Calculated properties

According to PBE, rhombohedral InGaS3 (R3c, #161) (remark: without LO-TO splitting) has a maximum zone-center phonon frequency (no LO-TO splitting) of 335 cm^-1.

At the LDA level, a (110) slab of CeTe (roughly 8 angstroms thick) shows a density of states within about 0.2 eV of the Fermi energy of 4.309 states/eV per atom, a spin polarisation of the electronic states near the Fermi level of 78.78 % and a maximum local spin moment of 1.106 Bohr magnetons.

At the PBE level, a nanosheet of Sb2Se2Te (with +1.5% equibiaxial strain applied in the sheet plane) shows a theoretical widest band gap in the vicinity of the Fermi level of 0.548 eV and a theoretical ε(lowest unoccupied) − ε(highest occupied) of 0.548 eV.

According to PET-OMat-S (machine-learned potential), monoclinic ordered Si0.5Ge0.5 (Pm, #6) has a heat of formation of 0.02 eV atom⁻¹.

According to HSE06@PBE, the (110) face of orthorhombic ordered Ge0.5Si0.5O2 (C2221, #20) (15.2 Å thin film) has a theoretical VBM–CBM gap of 5.80 eV.

At the PET-OMat-S+D3(BJ) (machine-learned potential) level, the (100) face of orthorhombic Ga3PSb2 (Imm2, #44) (6.2 Å thin film) shows a surface energy σ of 0.74 J m-2.

According to r2SCAN+D3(BJ), trigonal SnPt2S3Se3 (P3m1, #156) has a lattice parameter along the a axis of 3.664 Å and a lattice parameter c of 16.46 Å.

According to PBE, the (11-20) face of trigonal CaAl2Ge2 (P-3m1, #164) (4.2 Å thin film) has an E_vac − E_CBM of 3.60 eV.

According to PBE, a (110) slab of Fe (~8 Å thick, outermost Fe replaced by Co) has a spin polarisation of the electronic states near the Fermi level of -66.65 % and a maximum local spin moment of 2.525 Bohr magnetons.

According to r2SCAN, a (110) slab of CdTe (roughly 12 angstroms thick) has an E_vac − E_CBM of 3.91 eV.

At the SevenNet-l3i5 (machine-learned potential) level, monoclinic AlNbO4 (C2/m) shows a heat of formation of -2.76 eV atom⁻¹.

According to LDA, monoclinic ordered Sb2S1.5Se1.5 (P2/m, #10) (remark: doubtful: the gap is so narrow that the bands may be crossed or inverted) has a theoretical VBM–CBM gap of 0.03 eV. When Sb2S1.5Se1.5 (alloy, Pnma) is measured, the band gap is 1.33 eV (nanostructure, optical absorption).